Q: What does optB88-vdW give for YSc2InN4 (space group I-4m2) (-2.4% biaxial strain in the (001) plane)?
A: The theoretical band gap is 0.7 eV.

Q: What does r²SCAN give for Ag2LaYSe4 (space group P2/m) (on the lattice of Na2LaYSe4)?
A: The theoretical band gap is 2.0 eV.

Q: What does HSE06 give for ScInAl2N4 (space group P-4m2) (+2.4% biaxial strain in the (100) plane, other dimensions held)?
A: The theoretical band gap is 2.7 eV.

When unstrained AgBiOSe (P4/nmm) is measured, the band gap is 0.96 eV (powder, optical characterization).
Q: What does optB86b-vdW give for AgBiOSe (space group P4/nmm) (-1.5% biaxial strain in the (110) plane)?
A: The theoretical band gap is 0.3 eV.

Q: What does r2SCAN+D3(BJ) give for Sr2CdMoO6 (space group I4/m)?
A: The theoretical band gap is 2.7 eV.

Q: What does HSE06 give for Cs3F2Br (space group P-3m1) (-1.5% biaxial strain in the (10-10) plane)?
A: The theoretical band gap is 5.5 eV.

Q: What does HSE12s give for monoclinic BaBiO3 (space group C2/m) (-1% biaxial strain in the (001) plane)?
A: The theoretical band gap is 1.1 eV.

Q: What does v2-sregTM give for Ga3P2As (space group I-4m2) (-1% biaxial strain in the (001) plane)?
A: The theoretical band gap is 1.5 eV.

When unstrained BeO (wurtzite, P63mc) is measured, the band gap is 10.6 eV.
Task: estimate the DD-r2SCANH result for BeO (space group F-43m) (-3% biaxial strain in the (001) plane).
Answer: theoretical band gap 10.5 eV

Task: estimate the CAM-B3LYP result for MgCd2Te3 (space group Cmc2_1) (on the lattice of MgHg2Te3).
Answer: theoretical band gap 4.6 eV

Task: estimate the DD-r2SCANH result for Ca2ZnTe2S (space group Immm).
Answer: theoretical band gap 1.7 eV

Q: What does SOGGA11-X give for AgNa2YCl6 (space group R3)?
A: The theoretical band gap is 7.3 eV.

Q: What does DSH give for HfTi2GeO8 (space group Imm2)?
A: The theoretical band gap is 4.1 eV.

Q: What does HLE16 give for Be2Zn2Te3Se (space group C2)?
A: The theoretical band gap is 2.8 eV.

Task: estimate the TASK result for Pb3Zn2Se2Te3 (space group Cm).
Answer: theoretical band gap 1.2 eV

Task: estimate the TPSSh result for GaAsSe4 (space group P-42c).
Answer: theoretical band gap 2.0 eV

As measured, unstrained AlP (zincblende, F-43m) has a band gap of 2.45 eV (298 K, indirect).
Q: What does HSE06 give for B3 AlP (-1% uniaxial strain along [110])?
A: The theoretical band gap is 2.3 eV.

Task: estimate the r²SCAN result for AgAl3As2Te2 (space group P-4m2) (-0.8% biaxial strain in the (100) plane).
Answer: theoretical band gap 1.1 eV

Task: estimate the GGA-PBEsol result for half-Heusler TiPtGe (+1% uniaxial strain along [111]).
Answer: theoretical band gap 0.9 eV

Task: estimate the LDA result for In2SnGeSe4 (space group P2/m).
Answer: theoretical band gap 0.0 eV

Task: estimate the B3LYP result for Sn2Bi2Te5 (space group P-3m1).
Answer: theoretical band gap 1.2 eV

Task: estimate the AM05 result for CaAgP (space group F-43m).
Answer: theoretical band gap 0.2 eV

Q: What does evGW0@r2SCAN give for AgIn2PS2 (space group I-4m2)?
A: The theoretical band gap is 1.0 eV.

Q: What does GGA-PBEsol give for CsLiZn2P2 (space group P-3m1)?
A: The theoretical band gap is 0.8 eV.

Q: What does r²SCAN give for NbVFe (space group Imma) (-1.2% biaxial strain in the (010) plane)?
A: The theoretical band gap is 0.0 eV.

Task: estimate the evGW0@r2SCAN result for PdTeO3 (space group P2_1/m).
Answer: theoretical band gap 2.0 eV

Task: estimate the GGA-PBEsol result for Mg2PbSnTe4 (space group Pmm2).
Answer: theoretical band gap 0.3 eV

Task: estimate the HSE06 result for SnGeSi2O8 (space group Immm).
Answer: theoretical band gap 4.7 eV

Task: estimate the RS-DDH result for Na2LiRhH6 (space group P-3m1) (+1.6% biaxial strain in the (0001) plane).
Answer: theoretical band gap 5.5 eV

Task: estimate the rVV10 result for HfRuI6 (space group P-31m) (+0.75% biaxial strain in the (0001) plane).
Answer: theoretical band gap 1.0 eV

Experimentally, CdO (Fm-3m) has an optical gap of 2.2 eV.
Task: estimate the PBE0 result for CdO (space group Pm-3n).
Answer: theoretical band gap 2.3 eV

Task: estimate the LDA result for MgB2C2 (space group Pnnm) (+1.8% shear strain between [010] and [001]).
Answer: theoretical band gap 1.2 eV